First-principles data

crystal; space group; method; result; experiment
AsO2; P-1, #2; r2SCAN+rVV10 shifted to the HSE06 gap; "refractive index extrapolated to infinite wavelength 1.91; clamped-ion dielectric permittivity ε(∞) 3.64; n at 589 nm 1.95; optical anisotropy Δn in the long-wavelength limit 0.145; birefringence Δn at 589 nm 0.162; Abbe no. 33"; -
ordered Ga0.5Al0.5Br2; Pnna, #52; r2SCAN+rVV10 shifted to the HSE06 gap; "refractive index extrapolated to infinite wavelength 1.97; clamped-ion dielectric permittivity ε(∞) 3.86; n at 589 nm 2.03; optical anisotropy Δn in the long-wavelength limit 0.035; birefringence Δn at 589 nm 0.038; Abbe no. 21"; -
BaSr2CdO4; Cmcm, #63; r2SCAN shifted to the HSE06 gap; "refractive index extrapolated to infinite wavelength 1.92; clamped-ion dielectric permittivity ε(∞) 3.67; n at 589 nm 1.96; optical anisotropy Δn in the long-wavelength limit 0.037; birefringence Δn at 589 nm 0.037; Abbe no. 25"; -
BaCu4Se3; Cmcm, #63; r2SCAN shifted to the HSE06 gap; "refractive index extrapolated to infinite wavelength 3.11; clamped-ion dielectric permittivity ε(∞) 9.65; n at 589 nm 3.46; optical anisotropy Δn in the long-wavelength limit 0.315; birefringence Δn at 589 nm 0.318; photon energy at which the direct absorption coefficient reaches 1 μm⁻¹ 1.20 eV"; -
Ca4AsNSe; I4mm, #107; r2SCAN shifted to the HSE06 gap; "refractive index extrapolated to infinite wavelength 2.48; clamped-ion dielectric permittivity ε(∞) 6.15; n at 589 nm 2.80; optical anisotropy Δn in the long-wavelength limit 0.055; birefringence Δn at 589 nm 0.215; photon energy at which the direct absorption coefficient reaches 1 μm⁻¹ 2.14 eV"; -
C41H35FeNP2; P1, #1; r2SCAN+rVV10 shifted to the HSE06 gap; "refractive index extrapolated to infinite wavelength 1.85; clamped-ion dielectric permittivity ε(∞) 3.43; n at 589 nm 1.91; optical anisotropy Δn in the long-wavelength limit 0.148; birefringence Δn at 589 nm 0.198; Abbe no. 16"; -
Fe2Mo3O8; Cmc21; r2SCAN+U shifted to the HSE06 gap; "refractive index extrapolated to infinite wavelength 2.67; clamped-ion dielectric permittivity ε(∞) 7.12; n at 589 nm 3.02; optical anisotropy Δn in the long-wavelength limit 0.482; birefringence Δn at 589 nm 0.641; photon energy at which the direct absorption coefficient reaches 1 μm⁻¹ 1.99 eV"; Fe2Mo3O8 (hexagonal polar, P63mc): electronic permittivity = 7.6 (single crystal, in the basal plane, 5 K, infrared reflectivity)
Cu3NiBr8; C2/m, #12; r2SCAN+U+rVV10 shifted to the HSE06 gap; "refractive index extrapolated to infinite wavelength 2.36; clamped-ion dielectric permittivity ε(∞) 5.55; n at 589 nm 3.17; optical anisotropy Δn in the long-wavelength limit 0.645; birefringence Δn at 589 nm 1.667; photon energy at which the direct absorption coefficient reaches 1 μm⁻¹ 1.80 eV"; -
Ca5(PO4)3Br; P63/m; r2SCAN shifted to the HSE06 gap; "refractive index extrapolated to infinite wavelength 1.72; clamped-ion dielectric permittivity ε(∞) 2.95; n at 589 nm 1.74; optical anisotropy Δn in the long-wavelength limit 0.015; birefringence Δn at 589 nm 0.016; Abbe no. 59"; refractive index = 1.682 (apatite, at 589 nm, in the basal plane)
Tl3Bi(AsO4)2; P-3m1; r2SCAN shifted to the HSE06 gap; "refractive index extrapolated to infinite wavelength 2.10; clamped-ion dielectric permittivity ε(∞) 4.42; n at 589 nm 2.18; optical anisotropy Δn in the long-wavelength limit 0.048; birefringence Δn at 589 nm 0.059; Abbe no. 20"; -
Gd5Co2O12; P1, #1; r2SCAN+U shifted to the HSE06 gap; "refractive index extrapolated to infinite wavelength 2.45; clamped-ion dielectric permittivity ε(∞) 6.00; n at 589 nm 2.79; optical anisotropy Δn in the long-wavelength limit 0.214; birefringence Δn at 589 nm 0.964; photon energy at which the direct absorption coefficient reaches 1 μm⁻¹ 1.78 eV"; -
Rb2NaAlH6; Fm-3m, #225; r2SCAN shifted to the HSE06 gap; "refractive index extrapolated to infinite wavelength 1.76; clamped-ion dielectric permittivity ε(∞) 3.09; n at 589 nm 1.80; Abbe no. 26; photon energy at which the direct absorption coefficient reaches 1 μm⁻¹ 4.90 eV; calculated offset of the absorption onset above the band gap 1.59 eV"; -